{"formula": "Pd₄Se", "sg": "#114", "xc": "r2SCAN", "bulk elastic modulus [GPa]": 149}
{"formula": "MnCoAl₂", "sg": "#139", "xc": "r2SCAN", "modulus of rigidity (G) [GPa]": 84, "Young modulus [GPa]": 209}
{"formula": "Mo₃Se₄(10-11) surface", "sg": "#148", "case": "sites: 1", "xc": "RPA, on RPBE's structures", "remark": "relaxed again to a volume 10% larger than its try's", "RPA adsorption energy of O [eV]": 0.57}
{"formula": "Ag₂InGaSe₄", "sg": "#82", "xc": "r2SCAN+rVV10", "theoretical energy gap [eV]": 0.61, "lab value": "AgGa0.5In0.5Se2 (alloy, I-42d): band gap 1.4 eV (optical transmission edge)"}
{"formula": "Cu₇Si", "sg": "#225", "case": "Sᵢ defect", "xc": "r2SCAN", "remark": "sensitive to the k-mesh, with the framework broken", "single-atom sulfur binding energy in the host [eV]": -2.38}
{"formula": "Co₄Ga₃Ge", "sg": "#229", "xc": "r2SCAN", "charge-current spin polarization P_j (majority spin positive) [%]": 0.00, "minimum plasma frequency over all directions [eV]": 4.57, "max. eigenvalue of the ω_p tensor [eV]": 4.57, "resistivity scaling figure of merit ρ_0 × λ [10⁻¹⁶ Ω m²]": 14.9, "ρ_0λ along the optimal transport axis [10⁻¹⁶ Ω m²]": 14.9, "ρλ figure of merit along the least favorable axis [10⁻¹⁶ Ω m²]": 14.9}
{"formula": "FeSi₂₆C₂₇", "sg": "#216", "xc": "r2SCAN", "modulus of rigidity (G) [GPa]": 174, "Young modulus [GPa]": 414}
{"formula": "ScZr3N", "sg": "Pm-3m", "xc": "r2SCAN", "E_form [eV per atom]": -0.77}
{"formula": "BaZnBi₂(105) surface", "sg": "#139", "xc": "PBEsol", "E_vac − E_F [eV]": 3.54}
{"formula": "La₃InO₆", "sg": "#36", "xc": "an optimally tuned hybrid (PBE-based)", "tuned short-range Fock exchange fraction α [%]": 23.5, "second central moment of the Wannier function used in the tuning procedure [Å²]": 1.69}
{"formula": "NbRhP", "sg": "Pnma", "case": "interstitial N", "xc": "r2SCAN", "single-atom nitrogen binding energy in the host [eV]": -1.25, "ΔV on adding one N atom [Å3]": 9.9, "N-induced change in net cell magnetic moment (one atom added) [μ_B]": 0.00}
{"formula": "Mn₂₄Ni₅", "sg": "#5", "xc": "r2SCAN", "net spin moment [μB per atom]": 0.00}
{"formula": "ordered Zr₀.₅Ti₁.₅Ge", "sg": "#107", "xc": "r2SCAN", "site magnetic moment (max.) [μ_B]": 0.72, "magnetization [T]": 0.00, "unsigned degree of spin polarisation at E_F [%]": 0.00, "FM stabilisation energy against the most favourable competing order [meV per magnetic atom]": -10}
{"formula": "SrMg₂Cu₂", "sg": "#12", "xc": "r2SCAN", "minimum site-exchange energy of two unlike atoms [eV]": 1.05}
{"formula": "double perovskite Ba₂InNbO₆(100) surface", "xc": "the study of adsorption in HSE06+D4 (starting from r2SCAN's structures)", "ΔE_ads(CO) at the HSE06-D4 level [eV]": -0.41}
{"formula": "Ti₂CdN", "sg": "#194", "xc": "r2SCAN", "E_form [eV per atom]": -1.12}